Simulation summary

- NbHf$_4$Se$_5$Te$_5$ (P3m1): rev-vdW-DF2 mean density of states in a window of roughly ±0.4 eV centred on E$_F$ 0.349 states/eV per atom
- Rb$_2$PbCd$_2$Se$_4$ (rubidium lead cadmium selenide) (C2/m), at 4 GPa: r²SCAN lattice parameter a 15.96 angstrom, lattice constant b 4.277 angstrom, unit-cell edge length c 7.865 angstrom, theoretical density 6.028 g/cm3, mean nearest-neighbour (NN) spacing 2.816 angstrom, minimum distance from Cd to its nearest neighbors 2.557 angstrom
- B$_5$AlP$_5$As (P3m1), +1.5% uniaxial strain along [11-20]: vdW-DF-cx mean density of states in a window of roughly ±0.4 eV centred on E$_F$ 0.082 states/eV per atom
- PtSSe (P63mc), on the lattice of HfSSe: SCAN+rVV10 hole conductivity effective mass (directional harmonic mean) 1.159 mₑ
- TiZrSSe$_3$ (Pm), +0.5% uniaxial strain along [001]: HSE calculated band-gap energy 0.49 eV
- MoCu intermetallic (R$\bar{3}$m): SCAN (remark: doubtful: it includes the strain energy of another functional's geometry) formation energy 0.38 eV/atom
- KBiSe$_2$ (potassium bismuth selenide) (P4/mbm): r²SCAN atomic volume 29.9 Å³/atom; vs lab value: KBiSe2 (R-3m): volume = 30.22 Å³/atom (298 K, diffraction)
- SiS$_2$ (I4/mcm): PET-OMat-S+D3(BJ) (machine-learned potential) atomic volume 25.7 Å³/atom; vs lab value: SiS2 (I-42d): volume = 21.34 Å³/atom (diffraction)
- URbO$_3$Cl (P2$_1$/m): r²SCAN calculated lowest direct bandgap 2.106 eV
- C$_4$H$_2$N$_4$S$_4$ (C2/c), at 3 GPa: HSE06+D3 (remark: doubtful: two programs disagree under rVV10) conduction-band effective mass 2.41 mₑ
- CaC$_2$-III (C2/m): HSE calculated lowest direct bandgap 4.149 eV
- BeMgO$_2$ (beryllium magnesium oxide) (I$\bar{4}$2d): TM hole conductivity effective mass (directional harmonic mean) 1.027 mₑ
- InZr$_2$N MAX phase: rVV10 mean density of states in a window of roughly ±0.2 eV centred on E$_F$ 0.430 states/eV per atom
- SrCuMnGe2 (I-4m2), +2% uniaxial strain along [001]: LDA mean density of states in a window of roughly ±0.2 eV centred on E$_F$ 0.606 states/eV per atom, near-E$_F$ spin polarization -3.83 %, largest local spin magnetic moment μ$_{spin}$ 2.673 μB, MAE (positive for easy axis) -0.024 meV per atom, magnetocrystalline anisotropy constant K (K > 0 for an easy axis) -0.220 MJ/m³, orbital magnetic moment of the most magnetic element 0.019 μB
- B$_5$Al$_2$As$_3$Sb$_4$ (R3m): r²SCAN mean density of states in a window of roughly ±0.4 eV centred on E$_F$ 0.179 states/eV per atom
- Li$_4$TeO$_5$ (I4/m): GGA-PBEsol atomic volume 9.2 Å³/atom; vs lab value: Li4TeO5 (P-1): volume = 9.12 Å³/atom (diffraction)